DFT results

- InGaSe2 in R3m: r²SCAN+rVV10 V/N 26.8 A^3/atom
- LiScZrO4 in Pmc2_1: DD-r²SCANH with spin-orbit coupling bandgap difference (lowest direct − fundamental, DD-r2SCANH) 0.00 eV
- TlAu2I3 in P-42_1m: r²SCAN+rVV10 ΔEf -0.21 eV atom⁻¹
- Sc2NiGa8 in P4/mmm: r2SCAN bulk elastic modulus 93 GPa
- Co2As2O7 (cobalt(II) pyroarsenate) in P-31m: r²SCAN+U density ρ 4.23 g cm⁻³
- Na2PtH4 in P4/mmm: HSE06 calculated minimum direct band gap 0.82 eV
- antifluorite Rb2O in Fm-3m: r2SCAN density ρ 4.04 g cm⁻³, energy relative to competing phases -129 meV/atom, atomization energy per atom 2.50 eV atom⁻¹ [observed: density = 4 g/cm³ (cubic, 298 K), cohesive energy = 177.8 kcal/mol (atomization energy per formula unit)]
- BaNiF4 (barium nickel tetrafluoride) in Cmc2_1: r²SCAN linear response magnon bandwidth from linear-response theory 46 meV, Weiss temperature from linear-response exchange parameters -176 K, spin-wave velocity (linear response) 23.3 km s⁻¹
- LiNiSn in P63/mmc: derived from the RPA on formation and cohesion (on PBEsol's orbitals) RPA formation energy per Li atom -1.07 eV
- Tl2AgCoF6 in Fm-3m: r2SCAN ΔEf -1.94 eV atom⁻¹
- RbInSe2 in C2/c: r²SCAN+rVV10 V/N 33.1 A^3/atom [observed: volume = 32.77 Å³/atom (diffraction)]
- KGaS2 in C2, no spin: PBE ΔEf -0.98 eV atom⁻¹
- wurtzstannite Cu2HgGeS4: r2SCAN V/N 19.9 A^3/atom [observed: Cu2HgGeS4 (I-42m): volume = 19.84 Å³/atom (diffraction)]
- Li8La2Mg9 in R-3m: r2SCAN V/N 23.7 A^3/atom
- Cs2MoO4 (cesium orthomolybdate) in C2/m: PBE ΔEf -2.14 eV atom⁻¹ [observed: Cs2MoO4 (rhombic, Pnma): formation enthalpy = -1514.6 kJ/mol (298 K)]
- CoFe2O2F4 in P21/c: r²SCAN+U density ρ 4.57 g cm⁻³, energy relative to competing phases 31 meV/atom
- ordered Ta0.75Nb1.25N3 in Pm: r2SCAN ΔEf -1.18 eV atom⁻¹
- Li5OCl3 in P4/mmm: r2SCAN ΔEf -2.02 eV atom⁻¹
- ThGeS3 in Pnma: r²SCAN+rVV10 V/N 26.4 A^3/atom
- HfTiMo in Imma: PBE density ρ 9.77 g cm⁻³, energy relative to competing phases 2 meV/atom, atomization energy per atom 6.08 eV atom⁻¹, DOS at EF 1.42 per eV per atom
- Gd3FeO6 in Cmc21: PBE V/N 14.1 A^3/atom
- CoZnGe in Pnma: r2SCAN shear modulus 39 GPa, modulus of elasticity 107 GPa
- HfNbB4 in P6/mmm: r2SCAN V/N 9.5 A^3/atom
- TiN (titanium(III) nitride): r2SCAN density ρ 5.39 g cm⁻³, DOS at EF 0.41 per eV per atom [observed: density = 5.43 g/cm³ (theoretical (fully dense) value)]